DFT results

| crystal | space group | system | experiment | functional | result |
|---|---|---|---|---|---|
| β-berlinite (AlO4P) | - | - | a = 5.029, c = 11.05 Å (high-quartz, high-temperature form); AlO4P (phase not stated): density = 2.59 g/cm³ (288 to 298 K) | r²SCAN | lattice constant a 5.115 Å; c-axis lattice parameter 11.26 Å; calculated density 2.382 g/cm³; mean nearest-neighbor separation 1.554 Å; d_min(Al–first shell) 1.729 Å; longest Al bond length in the first coordination shell 1.729 Å |
| Ba2Cd2Cu2Te5 | P1 | - | - | HSE06 | lattice constant a 7.893 Å; lattice parameter b 9.189 Å; c-axis lattice parameter 11.12 Å; calculated density 5.921 g/cm³; mean nearest-neighbor separation 2.823 Å; d_min(Cd–first shell) 2.779 Å |
| PbSiGe2 | Pmm2 | -1.5% biaxial strain in the (001) plane | - | r²SCAN | lattice constant a 4.108 Å; lattice parameter b 4.111 Å; c-axis lattice parameter 12.17 Å; calculated density 6.147 g/cm³; mean nearest-neighbor separation 2.499 Å; d_min(Si–first shell) 2.435 Å |
| C3Lu2Mo2 | C2/m | ε_biax = -1.5% in the (001) plane | - | r²SCAN | lattice constant a 11.05 Å; lattice parameter b 3.285 Å; c-axis lattice parameter 5.642 Å; calculated density 9.908 g/cm³; mean nearest-neighbor separation 2.129 Å; d_min(Lu–first shell) 2.351 Å |
| C18H10F6 | P-1 | at 6 GPa | - | HSE06+D3 | lattice constant a 6.443 Å; lattice parameter b 6.316 Å; c-axis lattice parameter 6.971 Å; calculated density 2.034 g/cm³; mean nearest-neighbor separation 1.189 Å; d_min(F–first shell) 1.339 Å |
| chalcopyrite CuAlSe2 | I-42d | -1% uniaxial strain along [001] | unstrained CuAlSe2 (chalcopyrite, I-42d): a = 5.602, c = 10.944 Å, density = 4.7 g/cm³ | HSE06 | lattice constant a 5.653 Å; c-axis lattice parameter 10.92 Å; calculated density 4.727 g/cm³; mean nearest-neighbor separation 2.409 Å; d_min(Cu–first shell) 2.445 Å; longest Cu bond length in the first coordination shell 2.445 Å |
| HgS5SeZn5 | P3m1 | -2.4% strain applied along the [0001] axis | - | HSE06 | lattice constant a 3.942 Å; c-axis lattice parameter 18.91 Å; calculated density 5.005 g/cm³; mean nearest-neighbor separation 2.360 Å; d_min(Se–first shell) 2.429 Å; longest Se bond length in the first coordination shell 2.445 Å |
| AsO8Sc2V | Amm2 | - | - | HSE06 | lattice constant a 6.646 Å; lattice parameter b 5.608 Å; c-axis lattice parameter 8.407 Å; calculated density 3.644 g/cm³; mean nearest-neighbor separation 1.747 Å; d_min(O–first shell) 1.648 Å |
| SnMoSe4 | C2/m | - | - | r²SCAN+rVV10 | lattice constant a 13.41 Å; lattice parameter b 3.593 Å; c-axis lattice parameter 6.756 Å; calculated density 6.167 g/cm³; mean nearest-neighbor separation 2.569 Å; ∠(a, c) of the conventional cell 118.6 ° |
| CrPt6V | P4/mmm | - | - | r²SCAN | lattice constant a 5.501 Å; c-axis lattice parameter 3.904 Å; calculated density 17.90 g/cm³; mean nearest-neighbor separation 2.732 Å; d_min(Cr–first shell) 2.751 Å; longest Cr bond length in the first coordination shell 2.773 Å |
| C6H2B2Cl2Se4 | P-1 | ε_biax = -2% in the (001) plane | - | r²SCAN+D3(BJ) | lattice constant a 4.021 Å; lattice parameter b 7.160 Å; c-axis lattice parameter 10.64 Å; calculated density 2.666 g/cm³; mean nearest-neighbor separation 1.528 Å; d_min(Se–first shell) 1.895 Å |
| tetragonal spinel O4V2Zn | - | - | a = 5.953, c = 8.374 Å (1.8 K, neutron powder diffraction); O4V2Zn (Fd-3m): density = 5100 kg/m³ | PBEsol | lattice constant a 5.848 Å; c-axis lattice parameter 8.395 Å; calculated density 5.350 g/cm³; mean nearest-neighbor separation 1.953 Å; d_min(V–first shell) 1.994 Å; longest V bond length in the first coordination shell 2.019 Å |
| Ca6Mg2N | Fm-3m | - | - | r²SCAN | lattice constant a 10.33 Å; calculated density 1.829 g/cm³; mean nearest-neighbor separation 2.703 Å |
| Co3Nb2Ru | R-3m | ε_biax = +1.5% in the (0001) plane | - | r²SCAN | lattice constant a 4.839 Å; c-axis lattice parameter 11.88 Å; calculated density 9.586 g/cm³; mean nearest-neighbor separation 2.557 Å; d_min(Nb–first shell) 2.829 Å; longest Nb bond length in the first coordination shell 2.978 Å |
| CoPt5 | C2/m | - | - | PBEsol | lattice constant a 11.93 Å; lattice parameter b 2.729 Å; c-axis lattice parameter 5.452 Å; calculated density 19.90 g/cm³; mean nearest-neighbor separation 2.676 Å; ∠(a, c) of the conventional cell 103.3 ° |
| CuCl2 | - | sheet, -1.2% uniaxial strain in its plane, at right angles to a shortest lattice vector | - | r²SCAN | lattice constant a 3.307 Å; lattice parameter b 6.811 Å; mean nearest-neighbor separation 2.280 Å; thickness d from the bottommost to the topmost atom 2.729 Å; d_min(Cl–first shell) 2.280 Å; longest Cl bond length in the first coordination shell 2.280 Å |
| CHfSiTa | R3m | - | - | r²SCAN | lattice constant a 3.206 Å; c-axis lattice parameter 19.81 Å; calculated density 11.29 g/cm³; mean nearest-neighbor separation 2.342 Å |
| HfZr2Pt4Bi4 | Fmm2 | - | - | r²SCAN | lattice constant a 9.223 Å; lattice parameter b 9.224 Å; c-axis lattice parameter 12.70 Å; calculated density 12.15 g/cm³; mean nearest-neighbor separation 2.743 Å |
| O5Ta2 | Pbam | -1% strain applied along the [100] axis | unstrained O5Ta2 (orthorhombic): density = 8 g/cm³ | r²SCAN | lattice constant a 5.586 Å; lattice parameter b 12.12 Å; c-axis lattice parameter 3.566 Å; calculated density 6.081 g/cm³; mean nearest-neighbor separation 1.863 Å; d_min(O–first shell) 1.818 Å |
| AsSe2 | C2/m | 4 GPa | - | r²SCAN+D3(BJ) | lattice constant a 14.51 Å; lattice parameter b 3.775 Å; c-axis lattice parameter 5.433 Å; calculated density 5.697 g/cm³; mean nearest-neighbor separation 2.372 Å; d_min(Se–first shell) 2.366 Å |
| C16H8F4I2N2O2 | P-1 | - | a = 4.228, b = 8.009, c = 13.569 Å (single crystal, 90 K, single-crystal X-ray diffraction, on the paper's own axes) | HSE06+D3 | lattice constant a 4.407 Å; lattice parameter b 7.841 Å; c-axis lattice parameter 13.61 Å; calculated density 2.227 g/cm³; mean nearest-neighbor separation 1.262 Å; d_min(F–first shell) 1.338 Å |
| MoSeTe | Cm | - | - | r²SCAN+rVV10 | lattice constant a 28.09 Å; lattice parameter b 3.424 Å; c-axis lattice parameter 5.925 Å; calculated density 7.193 g/cm³; mean nearest-neighbor separation 2.597 Å; ∠(a, c) of the conventional cell 101.4 ° |
| Mo4NiRu | P3m1 | 5 GPa | - | r²SCAN | lattice constant a 2.707 Å; c-axis lattice parameter 13.62 Å; calculated density 10.44 g/cm³; mean nearest-neighbor separation 2.667 Å; d_min(Mo–first shell) 2.618 Å; longest Mo bond length in the first coordination shell 2.919 Å |
| CoGa2Ni | P4/mmm | P4/mmm atomic arrangement with 11% mixed pairs | - | r²SCAN | lattice constant a 2.876 Å; c-axis lattice parameter 17.11 Å; calculated density 9.051 g/cm³; mean nearest-neighbor separation 2.478 Å |
| NiCuAl2 | Imm2 | +2% biaxial strain in the (001) plane | - | r²SCAN | lattice constant a 2.801 Å; lattice parameter b 7.960 Å; c-axis lattice parameter 4.650 Å; calculated density 5.645 g/cm³; mean nearest-neighbor separation 2.511 Å; d_min(Al–first shell) 2.506 Å |
| CrB-type BV | Cmcm | -1.5% strain applied along the [010] axis | BV (Cmcm): a = 3.062, b = 8.05, c = 2.973 Å (295 K, diffraction, on the paper's own axes); unstrained BV (Cmcm): density = 5.6 g/cm³ | r²SCAN | lattice constant a 3.044 Å; lattice parameter b 7.891 Å; c-axis lattice parameter 2.962 Å; calculated density 5.765 g/cm³; mean nearest-neighbor separation 2.006 Å; d_min(V–first shell) 2.225 Å |
| C8H6N2O2S4 | P-1 | - | a = 4.733, b = 5.627, c = 10.879 Å (single crystal, 298 K, single-crystal X-ray diffraction, on the paper's own axes) | r²SCAN+D3(BJ) | lattice constant a 4.741 Å; lattice parameter b 5.463 Å; c-axis lattice parameter 10.58 Å; calculated density 1.796 g/cm³; mean nearest-neighbor separation 1.294 Å |
| MgGaAlSe2TeS | P1 | P1 order with 100% unlike pairs | - | HSE06 | lattice constant a 5.803 Å; lattice parameter b 5.885 Å; c-axis lattice parameter 6.687 Å; calculated density 3.931 g/cm³; mean nearest-neighbor separation 2.386 Å |
| Br4Na2Zn | Cmmm | - | - | HSE06 | lattice constant a 8.619 Å; lattice parameter b 11.72 Å; c-axis lattice parameter 3.971 Å; calculated density 3.567 g/cm³; mean nearest-neighbor separation 2.733 Å; d_min(Br–first shell) 2.622 Å |
| Ta3NbFe4Co4Ga4 | P-43m | - | - | PBEsol | lattice constant a 5.860 Å; calculated density 11.34 g/cm³; mean nearest-neighbor separation 2.535 Å; d_min(Ga–first shell) 2.533 Å; longest Ga bond length in the first coordination shell 2.539 Å |
| C9H8BrNO2 | P-1 | - | a = 6.979, b = 7.412, c = 9.766 Å (single crystal, 296 K, single-crystal X-ray diffraction, on the paper's own axes) | HSE06+D3 | lattice constant a 6.828 Å; lattice parameter b 7.257 Å; c-axis lattice parameter 9.705 Å; calculated density 1.802 g/cm³; mean nearest-neighbor separation 1.184 Å; d_min(H–first shell) 1.078 Å |
| ordered HgSe0.5Te0.5 | P-4m2 | P-4m2 atomic arrangement with 33% mixed pairs | - | r²SCAN | lattice constant a 4.531 Å; c-axis lattice parameter 12.68 Å; calculated density 7.753 g/cm³; mean nearest-neighbor separation 2.750 Å |